First-principles data

Formula  Space group  Case  Theory  Remark  Result  lab value
In2Sc3BiN6  P3m1, trigonal  -  PET-OMat-S (machine-learned potential)  without LO-TO splitting  highest-frequency Γ mode without LO–TO splitting 592 cm⁻¹  -
wurtzite CdS  P6_3mc, hexagonal  biaxially strained by +1.5% in the (0001) plane  PBEsol+D3  -  volume 24.5 Å^3/atom  unstrained CdS (P63mc): volume = 25.12 Å³/atom (diffraction)
InPS3Se  P1, triclinic  -3% [001] uniaxial strain  N12  -  volume 25.5 Å^3/atom  -
Au  -  -1.5% [001] uniaxial strain  DFT-r2SCAN  -  average nearest-neighbour interatomic distance 2.905 Å; shortest center-to-vertex distance in the Au coordination polyhedron 2.905 Å; longest Au–X distance (X = first-shell neighbor) 2.938 Å  -